formula & space group & case & measured & functional & remark & result \\
\hline
wurtzite OZn & - & -0.75% biaxial strain in the (0001) plane & unstrained OZn (P63mc): volume = 11.90 Å³/atom (293 K, diffraction) & SevenNet-0 (machine-learned potential) & - & volume 12.3 Å^3/atom \\
orthorhombic N$_{3}$Nb$_{2}$Ta & Immm & at 4 GPa & - & r2SCAN meta-GGA & - & unit-cell edge length a 3.101 Å; unit-cell parameter b 4.386 Å; c 9.376 Å; crystallographic density D$_{x}$ 10.65 g cm⁻³; nearest-neighbor distance averaged over all atoms 2.167 Å; d$_{min}$(Ta–first shell) 2.137 Å \\
tetragonal O$_{4}$TaY & P$\bar{4}$m2 & - & - & r2SCAN meta-GGA & - & hole eff. mass (directional harmonic avg.) 1.385 m₀ \\
orthorhombic GeHfO$_{4}$ & Pmmm & at 5 GPa & - & r2SCAN meta-GGA & - & unit-cell edge length a 3.040 Å; unit-cell parameter b 6.501 Å; c 6.554 Å; crystallographic density D$_{x}$ 8.080 g cm⁻³; nearest-neighbor distance averaged over all atoms 1.944 Å; average distance from the Ge site to its 6 nearest neighbors 1.950 Å \\
rhombohedral AlCuO$_{6}$Ti$_{2}$ & R3 & - & - & GGA-PBEsol & without LO-TO splitting & highest Γ-point phonon frequency 708 cm⁻¹ \\
hcp Co & P63/mmc & +1.6% biaxial strain in the (0001) plane, other dimensions held & unstrained Co (P63/mmc): saturation moment per atom = 1.72 μB (bulk) & r2SCAN meta-GGA & - & magnetic moment per atom 1.77 μB/atom \\
hexagonal HfMo$_{2}$S$_{8}$W & P$\bar{6}$m2 & - & - & rev-vdW-DF2 & - & volume 18.8 Å^3/atom \\
orthorhombic CoFe & Cmmm & +1% uniaxial strain along [001], other dimensions held & unstrained CoFe (phase not stated): band gap = 0 eV (metallic, no gap) & SCAN & - & theoretical band gap 0.00 eV \\
orthorhombic AlAuSSe & Pmm2 & - & - & HSE06 hybrid DFT & - & theoretical smallest valence-to-conduction band gap at the same k-point 0.478 eV \\
monoclinic GePS$_{3}$ & Pc & on the lattice of SnPS3 & - & rVV10 & doubtful & hole eff. mass (directional harmonic avg.) 1.380 m₀ \\
tetragonal Al$_{5}$CuNi$_{4}$ & P4/m & - & - & TPSS & - & E$_{form}$ -0.58 eV atom⁻¹ \\
trigonal Co$_{2}$Fe & P$\bar{3}$m1 & - & - & GGA-PBEsol & doubtful & average DOS within approximately ±0.2 eV of the Fermi level 1.099 states/eV per atom \\